| Compound | Space group | System | Functional | Remark | Result | lab value |
|---|---|---|---|---|---|---|
| MgVO3 | Cmcm | -1% biaxial strain in the (010) plane | DFT-PBEsol | - | net magnetic moment 0.2 μB per atom | - |
| Rb5CuAs2 | R-3m | - | DFT-HSE06 | - | volume 35 Å³ per atom | - |
| Al$_{2}$BaO$_{6}$Zr | P2$_{1}$/c, no. 14 | at 5 GPa | DFT-PBEsol | - | theoretical band gap 4.0 eV | - |
| Al$_{3}$Cd$_{2}$MgSc$_{6}$ | C2/m, no. 12 | - | DFT-PBEsol | - | volume 20 Å³ per atom | - |
| Ag$_{3}$AuIn$_{8}$ | Ibam, no. 72 | - | BEEF-vdW | doubtful: it includes the strain energy of another functional's geometry | energy relative to the P422 order -0.771 meV/atom | - |
| Al$_{3}$GaP$_{4}$S$_{12}$Se$_{4}$ | P1, no. 1 | +1% equibiaxial strain in (001) | PBEsol+D3 | - | theoretical smallest direct gap 2.171 eV | - |
| O$_{5}$Ta$_{2}$ | Cmmm, no. 65 | +3.6% shear deformation between [001] and [100] | DSH | - | theoretical smallest direct gap 5.228 eV | unstrained O5Ta2 (Amm2): band gap 4.0 eV (powder, diffuse reflectance) |
| Hf4ZrC4 | I4/m | - | N12 | - | density of states within about 0.2 eV of the Fermi level 0.248 states/eV per atom | - |